Simulation summary

## TiO2 (space group P6222), (11-20) surface, 9.5 Å film
hybrid DFT (HSE06) results
calculated minimum direct band gap: 4.522 eV
measured: bulk TiO2 (anatase, I41/amd): smallest direct gap 3.5 eV

## hcp Pt (space group P63/mmc)
DFT (PBE) results
volume per atom: 15.7 Å³ per atom
measured: Pt (Fm-3m): volume 15.08 Å³/atom (diffraction)